According to MACE-MPA-0 (machine-learned potential), LaSm<sub>3</sub>N<sub>4</sub> [Pm-3m, #221] has an atomic volume of 17 Å^3/atom.

According to HSE06 hybrid DFT, MgZn<sub>2</sub>Te<sub>3</sub> [C222<sub>1</sub>, #20] has an a-axis lattice constant of 6.268 Å, a b-axis length of 18.73 Å, a unit-cell edge length c of 6.250 Å, a theoretical density of 4.871 g/cc, a mean nearest-neighbor separation of 2.687 Å and a minimum nearest-neighbour distance of 2.666 Å.

At the DFT-LDA level, CoNi [P-6m2] shows a near-Fermi-level density of states (DOS, window half-width ≈ 0.2 eV) of 1.058 states/eV per atom, a ⟨v<sub>F</sub>⟩ of 3.151 10⁵ m/s, a spin polarisation near the Fermi level of -69.90 % and a largest local magnetic moment (spin contribution) of 1.578 μB. Measurements on CoNi (alloy, Fm-3m) find an ordered moment of 1.8 μB (for Co, neutron diffuse scattering).

According to LDA (VWN), a film, in (100) orientation, of Ce<sub>2</sub>Pd<sub>2</sub>Cd (slab thickness of about 12 Å) has a magnetic moment per atom of 0.3 μ_B/atom.